DFT results

According to PBEsol, In2Cu3SnSb3 in Cm (+3% uniaxial strain along [010]) has an atomic volume of 22 A^3/atom.
According to MS2, CdAl4SbAs3Se in Pm (+1.5% biaxial strain in the (100) plane) has a calculated VBM–CBM gap of 1.3 eV.
According to r2SCAN, Pd5NiGe4 in Pm (+1.5% uniaxial strain along [100]) has a DOS near EF (about ±0.2 eV) of 0.200 states/eV per atom, an elastic strain energy of 0.760 meV atom⁻¹ and a stress along the uniaxial loading direction (positive for tension) of 0.899 GPa.
At the MS0 level, ordered Mg0.5Cd0.5S in P-4m2, No. 115 shows an atomic volume of 24 A^3/atom.
According to PET-OMAD-S (machine-learned potential), Au2BaSi in P6_3/mmc, No. 194 has a lowest optical phonon frequency at Γ (imaginary shown as negative) of 32.53 cm⁻¹.
At the HSE06 level, Cu2HgSnTe4 in I-42m (-1.2% uniaxial strain along [001]) shows a calculated minimum direct band gap of 0.378 eV.
At the optB88-vdW level, PbS6Sn5 in C2/m, No. 12 (remark: doubtful: it includes the strain energy of another functional's geometry) shows a heat of formation of -0.6 eV atom⁻¹.
At the r2SCAN level, δ-tantalum nitride (under 2.5 GPa) shows a DOS near EF (about ±0.2 eV) of 0.396 states/eV per atom and an avg. Fermi velocity vF of 10.24 10⁵ m/s.
At the HLE16 level, Ge2S7Sc2 in C2/m, No. 12 shows an effective mass of electrons of 0.35 m0.
According to EV93, PtGe4S3Te2 in I4mm has a DOS near EF (about ±0.2 eV) of 0.326 states/eV per atom.
According to PBEsol, Au4Sb4Sr in I4/m, No. 87 has a cell length a of 9.591 angstrom, a unit-cell edge length c of 5.274 angstrom, a ρ of 9.327 g cm⁻³ and an average distance from each atom to its closest neighbor of 2.715 angstrom.
At the v2-sregTM level, MgRu2ScZr2 in I4mm, No. 107 shows a DOS near EF (about ±0.4 eV) of 0.627 states/eV per atom.
According to optB86b-vdW, cupric oxide (CuO) in P4_2/mmc, No. 131 ((110)-plane biaxial strain: +2.25%) has a DOS near EF (about ±0.2 eV) of 0.568 states/eV per atom, an avg. Fermi velocity vF of 2.920 10⁵ m/s, an elastic strain energy of 4.446 meV atom⁻¹ and an average in-plane stress (tensile positive) of 2.946 GPa.
According to GW (G0W0 from r2SCAN), alpha-mercury sulfide ([1-100], [11-20] shear strain component = +1.5%) has a calculated VBM–CBM gap of 2.8 eV. Measurements on unstrained HgS (P3221) find a band gap of 2.0 eV.
At the r2SCAN+D3(BJ) level, HfPt2Se6 in C2/m, No. 12 (with the lattice vectors of TiPt2Se6) shows an onset of the high-absorption region (α ≥ 10/μm) of 1.200 eV, a reflectance R at λ = 589 nm of 42.18 %, a n(589 nm) of 3.868, an imaginary part of the refractive index at 589 nm of 1.750, a n(193 nm) of 2.006 and an imaginary part of the refractive index at 193 nm of 1.629.
According to PBEsol, Cr2Ga2Y in I4/mmm, No. 139 has an atomic volume of 17 A^3/atom.
At the PBEsol level, CoTa2 in I4/mcm, No. 140 shows a bulk modulus B0 of 240 GPa.
According to PET-OMat-S (machine-learned potential), Co7Ni2 in Immm, No. 71 (remark: without LO-TO splitting) has a highest-frequency Γ mode without LO–TO splitting of 255 cm⁻¹.
According to r2SCAN, Ba3F2Si in Immm, No. 71 has a ρ of 4.670 g cm⁻³, an average distance from each atom to its closest neighbor of 2.933 angstrom, a cell length a of 4.358 angstrom, a length of lattice vector b of 6.341 angstrom and an average of the 6 shortest interatomic distances from the F site of 3.001 angstrom.
According to optPBE-vdW, AlNi4Zr5 in P4/m, No. 83 (+1.6% axial strain along [110] at fixed cross-section) has a DOS near EF (about ±0.2 eV) of 0.719 states/eV per atom.
According to EAM (force field), Ag5Ni4 in I4/mmm, No. 139 (remark: without LO-TO splitting) has a highest-frequency Γ mode without LO–TO splitting of 219 cm⁻¹.
According to PET-MAD-S 1.6+D3(BJ) (machine-learned potential), corundum-type indium oxide (under uniaxial strain of -4.5% in the [1-100] direction) has an atomic volume of 12 A^3/atom. When unstrained In2O3 (R-3c) is measured, the volume is 12.61 Å³/atom (diffraction).
According to vdW-DF-C09, AgCuRh4 in Amm2, No. 38 has a DOS near EF (about ±0.2 eV) of 1.720 states/eV per atom.
According to TM, La2RhPdB2N2 in P-4m2 has a DOS near EF (about ±0.2 eV) of 0.294 states/eV per atom.